We ran PET-OMat-S (machine-learned potential) on L12 TaCo3 (Pm-3m) and found that its average volume per atom is 12.0 Å³ per atom. Measurements on it find a volume of 12.36 Å³/atom (diffraction). When BaSiCl6 (Fm-3m) is calculated with DFT (LDA), the average volume per atom is 33.8 Å³ per atom.